DFT results

Within hybrid DFT (HSE06), Al1 Ga3 N4 (Pm) is found to have a theoretical density of 5.454 g/cm^3, a ⟨d_NN⟩ of 1.916 Å, a length of lattice vector a of 5.132 Å, a unit-cell parameter b of 3.164 Å, a cell parameter along the c axis of 5.478 Å and a conventional unit-cell parameter β of 90.03 degrees.

I1 O4 Sb3 (P4/mmm) was studied in MACE-MPA-0 (machine-learned potential) (remark: without LO-TO splitting), where its highest Γ-point phonon frequency equals 461 cm-1.

Within DFT (LDA), Cr2 Mn1 Se4 (P-1) (-3% biaxial strain in the (001) plane) is found to have a largest on-site spin moment of 4.145 Bohr magnetons.

Al1 Cu2 S3 Se1 Tl1 (P1) was studied in DFT (r2SCAN), where its ω_max(Γ) of the simulation cell equals 411.6 cm-1 and its enthalpy of mixing ΔH_mix from the I-4 end members Cu2TlAlSe4 and Cu2TlAlS4 equals 2.689 meV atom⁻¹.

rhombohedral BiAlO3 (R3c) was studied in DFT (PBEsol), where its softest optical mode frequency at q = 0 (negative if unstable) equals 81.43 cm-1, its κ_l,avg (300 K) equals 4.935 W/(m K), its phonon thermal conductivity κ_ph in the plane normal to c at 300 K equals 4.844 W/(m K) and its Tr(κ_L)/3 at 300 K with zero isotopic mass variance equals 4.936 W/(m K).

Cr1 Ga1 Ir2 O8 (Immm) was studied in DFT (PBEsol), where its formation energy from the elements equals -1.3 eV per atom.

Within CAM-B3LYP, Hg1 Te1 (F-43m) is found to have a computed E_g (direct) of 2.120 eV. As measured, it has a band gap of 0.0 eV (zincblende, 298 K, zero-gap, direct).

Cl3 Ge1 (R-3) was studied in HSE06+D3, where its softest optical mode frequency at q = 0 (negative if unstable) equals 26.07 cm-1.

Within PET-OMat-S (machine-learned potential), Cr1 Mo1 V2 (F-43m) is found to have a polycrystalline longitudinal sound velocity of 6.007 km s⁻¹, a transverse acoustic velocity v_T in polycrystalline form of 2.510 km s⁻¹ and a θ_D^el of 355.3 K.

H1 Se1 Tl1 (P-1) was studied in r2SCAN+D3(BJ) (remark: doubtful), where its softest optical mode frequency at q = 0 (negative if unstable) equals 25.93 cm-1.

Within HSE06+BSE, MgScNO (Pmma) is found to have an E_B of the lowest-lying direct exciton of 0.427 eV, an energy of the lowest optically active exciton of 3.117 eV and a n(589 nm) with excitonic effects of 2.268.

Sn2CuIn (P4/mmm) was studied in hybrid DFT (HSE06), where its mean density of states in a window of roughly ±0.2 eV centred on E_F equals 0.322 states/eV per atom.

Sc1 Ti1 W4 (F-43m) (on the lattice of ScTiFe4) was studied in DFT (PBEsol) (remark: without LO-TO splitting), where its highest Γ-point phonon frequency equals 472 cm-1.

Within PET-OMAD-S (machine-learned potential), Cu1 In1 Te2 (I-42d) is found to have a softest optical mode frequency at q = 0 (negative if unstable) of 46.08 cm-1.

Cu2 Mg1 S1 Se3 Si1 (Cm) was studied in DFT (LDA), where its directional harmonic mean hole mass ⟨1/m_h*⟩⁻¹ equals 0.379 m_0.

Within DFT (r2SCAN), La3 S8 Y1 (P1) is found to have a formation energy from the elements of -2.1 eV per atom.

Na2AcScSe4 (P2/m) was studied in r2SCAN+SOC (remark: doubtful: it includes the strain energy of another functional's geometry), where its formation energy from the elements equals -1.9 eV per atom.

Bi1 Cs1 Na2 (Fm-3m) was studied in DFT (r2SCAN), where its CBM effective mass equals 0.07 m_0.

Ag1 Li3 (Cmmm) was studied in DFT (PBEsol), where its electron-phonon resistivity at 300 K equals 11 μΩ·cm.

Within rVV10, S2 V1 (R3m) (-1.2% uniaxial strain along [1-100]) is found to have a net magnetization of 0.3 μB/atom.

Within DFT (PBEsol), Bi4 K1 Rb3 Sr4 (I4mm) is found to have a volume per atom of 46 Å³/atom.

Within PBEsol+SOC, TaGa (Cmcm) is found to have a computed band-gap energy of 0.0 eV.

fcc Ir (+0.8% uniaxial strain along [110]) was studied in MEAM (force field), where its energy relative to the unstrained structure equals 1.599 meV atom⁻¹ and its tension-positive uniaxial stress equals 4.471 GPa.

AgAlO2 (P63/mmc) (-0.75% biaxial strain in the (11-20) plane) was studied in GAM, where its computed band-gap energy equals 1.6 eV. Experiment gives unstrained AgAlO2 (Pna21) a band gap of 2.8 eV (powder).

Pb2 Se1 Te1 (P-3m1) was studied in DFT (PBEsol), where its softest optical mode frequency at q = 0 (negative if unstable) equals 22.14 cm-1.

Within SG4, Al7 Co1 (P2/m) is found to have a mean density of states in a window of roughly ±0.2 eV centred on E_F of 0.460 states/eV per atom.

Within mBEEF, In2SnS (I-42d) (+2.25% uniaxial strain along [110]) is found to have a computed band-gap energy of 0.0 eV.

C4 Hf3 Ta1 (Pmmm) was studied in PET-OMAD-S (machine-learned potential), where its bulk modulus K equals 252 GPa.

Within hybrid DFT (HSE06), Al5 Co4 Ru1 (P4/mmm) (remark: doubtful: it includes the strain energy of another functional's geometry) is found to have a formation energy from the elements of -0.5 eV per atom.

Within M08-HX, Cd4Hg2STe5 (P3m1) (+1% biaxial strain in the (0001) plane) is found to have a computed band-gap energy of 2.5 eV.

Y2CuZn (P4/mmm) was studied in hybrid DFT (HSE06), where its formation energy from the elements equals -0.3 eV per atom.

Na2PbSnCl6 (R3) (-2% uniaxial strain along [0001]) was studied in AM05, where its energy relative to the unstrained structure equals 0.642 meV atom⁻¹ and its tension-positive uniaxial stress equals -0.285 GPa.